[HSE] KVBr6 (F-43m): ρ_calc = 3.322 g cm⁻³, mean NN distance = 2.578 Å, length of lattice vector a = 10.44 Å, ⟨d⟩ from the K site to its 12 NNs = 3.697 Å
[r²SCAN] Ta2S5 (Cmmm, No. 65): ρ_calc = 5.036 g cm⁻³, mean NN distance = 2.382 Å, length of lattice vector a = 4.884 Å, lattice parameter b = 14.87 Å, length of lattice vector c = 4.741 Å, mean first-shell distance ⟨R⟩ for the S site = 2.421 Å
[GGA-PBEsol] BaMn3O4 (Cmmm): ρ_calc = 5.224 g cm⁻³, mean NN distance = 2.030 Å, length of lattice vector a = 5.517 Å, lattice parameter b = 11.09 Å, length of lattice vector c = 3.806 Å, ⟨d⟩ from the Mn site to its 4 NNs = 1.938 Å
[r²SCAN] WO3 (Pm-3m, No. 221): ρ_calc = 6.973 g cm⁻³, mean NN distance = 1.904 Å, length of lattice vector a = 3.808 Å, shortest interatomic distance involving W = 1.904 Å [measured: a = 3.772 Å (powder); WO3 (P21/c): density 7.16 g/cm³ (crystalline, approximate)]
[r²SCAN] CuIF6 (P3m1, No. 156): ρ_calc = 3.517 g cm⁻³, mean NN distance = 1.961 Å, length of lattice vector a = 5.679 Å, length of lattice vector c = 15.44 Å
[GGA-PBEsol] RbLi2AsCl6 (R-3, No. 148): ρ_calc = 2.397 g cm⁻³, mean NN distance = 2.572 Å, length of lattice vector a = 6.316 Å, length of lattice vector c = 23.28 Å, ⟨d⟩ from the As site to its 6 NNs = 2.491 Å
[r2SCAN+D3(BJ)] C8H7IO2Ru (P-1, No. 2): ρ_calc = 2.525 g cm⁻³, mean NN distance = 1.241 Å, length of lattice vector a = 6.880 Å, lattice parameter b = 7.402 Å, length of lattice vector c = 9.949 Å, mean first-shell distance ⟨R⟩ for the I site = 2.726 Å [measured: a = 6.964, b = 7.474, c = 10.068 Å (single crystal, 150 K, single-crystal X-ray diffraction, on the paper's own axes)]
[GGA-PBEsol] Zn2OS (Pmmn): ρ_calc = 5.582 g cm⁻³, mean NN distance = 2.087 Å, length of lattice vector a = 3.503 Å, lattice parameter b = 4.056 Å, length of lattice vector c = 7.486 Å, mean first-shell distance ⟨R⟩ for the Zn site = 2.054 Å
[HSE] ordered CsCaP0.5As0.5 (P21/m, No. 11): ρ_calc = 3.453 g cm⁻³, mean NN distance = 3.186 Å
[r²SCAN] AgInSe2 (P4/mmm): ρ_calc = 7.047 g cm⁻³, mean NN distance = 2.784 Å [measured: AgInSe2 (chalcopyrite, I-42d): density 5.81 g/cm³ (X-ray)]
[r²SCAN] MnCoP (P-62m): ρ_calc = 7.087 g cm⁻³, mean NN distance = 2.278 Å, length of lattice vector a = 5.833 Å, length of lattice vector c = 3.455 Å, ⟨d⟩ from the Co site to its 4 NNs = 2.244 Å
[GGA-PBEsol] CsNa2PO4 (I-42m, No. 121): ρ_calc = 3.657 g cm⁻³, mean NN distance = 1.936 Å, length of lattice vector a = 5.734 Å, length of lattice vector c = 7.565 Å, ⟨d⟩ from the P site to its 4 NNs = 1.562 Å
[r²SCAN] Ag2PbSSe2 (Cmc21, No. 36): ρ_calc = 6.129 g cm⁻³, mean NN distance = 2.580 Å, length of lattice vector a = 12.90 Å, lattice parameter b = 7.375 Å, length of lattice vector c = 6.980 Å, ⟨d⟩ from the Pb site to its 4 NNs = 2.636 Å
[r²SCAN] ZrNbNi2Ge2 (Pmn21, No. 31): ρ_calc = 8.361 g cm⁻³, mean NN distance = 2.480 Å, length of lattice vector a = 3.830 Å, lattice parameter b = 6.403 Å, length of lattice vector c = 7.237 Å, ⟨d⟩ from the Nb site to its 16 NNs = 2.997 Å
[r²SCAN] BaSb4O6 (P4/mmm): ρ_calc = 6.825 g cm⁻³, mean NN distance = 2.242 Å, length of lattice vector a = 4.504 Å, length of lattice vector c = 8.641 Å, mean first-shell distance ⟨R⟩ for the Sb site = 2.255 Å
[r2SCAN+rVV10] Ge2S3Te (P3m1): ρ_calc = 4.703 g cm⁻³, mean NN distance = 2.506 Å, length of lattice vector a = 3.444 Å, length of lattice vector c = 12.68 Å, ⟨d⟩ from the Ge site to its 6 NNs = 2.558 Å